{"formula": "4H-zinc sulphide", "sg": "P6_3mc", "case": "+1.2% equibiaxial strain in (0001)", "xc": "HSE06@PBE", "calculated direct gap Eg,dir [eV]": 3.085, "lab value": "unstrained ZnS (4H, P63mc): band gap 3.85 eV"}
{"formula": "Al3 Ga1 O6", "sg": "R3", "xc": "mBJ", "calculated direct gap Eg,dir [eV]": 6.473, "lab value": "Al3 Ga1 O6 (alloy, R-3c): band gap 7.88 eV (film, XPS energy-loss onset)"}